Calculated properties

We ran DFT-HSE06 on the (001) facet of LaIrIn4 [#51] (22.3 Å thick) and found that its calculated band gap is 0.0 eV. We ran DFT-r2SCAN on ytterbium nickel borocarbide (YbNi2B2C) [#139] and found that its calculated band gap is 0.0 eV. Experiment gives it a band gap of 0 eV (a metal, no gap).